Simulation summary

Within SevenNet-0 (machine-learned potential), CHf2N3Nb2 (space group P4/mmm, #123) (remark: without LO-TO splitting) is found to have a maximum zone-center phonon frequency (no LO-TO splitting) of 457 cm⁻¹.

Within DD-r2SCANH, CN2Si (space group Pmn21, #31) (+1% equibiaxial strain in (001)) is found to have a calculated lowest direct bandgap of 3.978 eV.

Within Stillinger-Weber (force field), ordered Cd0.6Zn0.4Se0.2Te0.8 (space group R3m, #160) is found to have an elastic tensor component C44 of 18.60 GPa, a polycrystalline Poisson's ratio ν (Hill average) of 0.306, an aggregate compressional wave velocity VP of 3.672 km s⁻¹, a transverse acoustic velocity vT in polycrystalline form of 1.942 km s⁻¹ and a Debye temperature from elastic constants of 207.2 K.

Within SOGGA, CdN2Si (space group I-42d, #122) (+1.2% equibiaxial strain in (001)) is found to have a volume per atom of 12 Å³/atom.

SrCa3Ag6Ge2 (space group R3m) was studied in PET-MAD-S 1.6 (machine-learned potential), where its bulk modulus B0 equals 60 GPa.

O6SbScSr2 (space group I4/m, #87) was studied in r2SCAN+rVV10 (remark: doubtful), where its hole effective mass (harmonic mean over directions) equals 1.805 m₀.

Within DFT-PBEsol, LiNbO2 (space group P63/mmc) (+2.4% biaxial strain in the (11-20) plane) (remark: without LO-TO splitting) is found to have a maximum zone-center phonon frequency (no LO-TO splitting) of 686 cm⁻¹.

Experimentally, SrZnO2 (Pnma) has a volume of 13.90 Å³/atom (diffraction). SrZnO2 (strontium zincate) (space group Cmcm, #63) was studied in DFT (r2SCAN), where its volume per atom equals 14 Å³/atom.